HSE06 predicts that MgSnPAs (space group No. 9) has a mean atomic volume of 26 Å3/atom. PBEsol predicts that Ba2Hf2ZrO8 (space group No. 12) has a mean atomic volume of 16 Å3/atom. HSE06 predicts that CaBiS2Br (space group C2/m) has a mean atomic volume of 28 Å3/atom. Stillinger-Weber (force field) gives CdZn2HgSe4 (space group No. 82) a mean atomic volume of 25 Å3/atom. r2SCAN+D3(BJ) predicts that YHBrI (space group P-3m1) has a mean atomic volume of 24 Å3/atom. MACE-MPA-0+D3(BJ) (machine-learned potential) predicts that Mg2Cd3S2Se3 (space group Cm) has a mean atomic volume of 26 Å3/atom. r2SCAN gives HfGeO4 (space group No. 125) a mean atomic volume of 10 Å3/atom. In experiments on HfGeO4 (I41/a), the volume is 10.34 Å³/atom (diffraction). PBEsol predicts that Ir12NiRu3 (space group No. 71) has a mean atomic volume of 14 Å3/atom. PBEsol gives FeNiCu2 (space group No. 99) a mean atomic volume of 11 Å3/atom. SG4 gives Cu4InSn2Bi (space group Pmm2) a mean atomic volume of 19 Å3/atom. r2SCAN+rVV10 gives Cs2CuMnI5Cl (space group Fmm2) (remark: doubtful) a mean atomic volume of 36 Å3/atom. r2SCAN predicts that Co2PdPtNi5 (space group No. 8) has a mean atomic volume of 12 Å3/atom.